Computed values

Crystal & Symmetry & Case & Method & Result & lab value \\
\hline
ZnO & P42/mnm & - & PBE & unit cell dimension a 5.623 angstrom; length of lattice vector c 3.287 angstrom; mass per unit volume 5.201 g/cm³; average nearest-neighbour interatomic distance 1.971 angstrom; smallest interatomic separation 1.971 angstrom & ZnO (phase not stated): density 5606 kg/m³ (hexagonal) \\
CsLiH$_{4}$SO$_{5}$ & Cm, #8 & - & PBE & unit cell dimension a 12.14 angstrom; b-axis length 5.749 angstrom; length of lattice vector c 4.792 angstrom & a = 11.927, b = 5.67, c = 4.828 Å (diffraction structure determination, on the paper's own axes) \\
Ga$_{2}$AlN$_{3}$ & Cm, #8 & P on the N site (site 3 of 6), on 1 of 18 sublattice sites & PBE & unit cell dimension a 11.88 angstrom; b-axis length 3.224 angstrom; length of lattice vector c 7.670 angstrom; mean dopant-site bond length (CN = 4) 2.223 angstrom; volume change per atom 3.762 % & - \\
rock salt ScN & Fm$\bar{3}$m, #225 & S on the N site, on 1 of 16 sublattice sites & PBEsol & unit cell dimension a 4.510 angstrom; mean dopant-site bond length (CN = 6) 2.398 angstrom; volume change per atom 3.062 % & - \\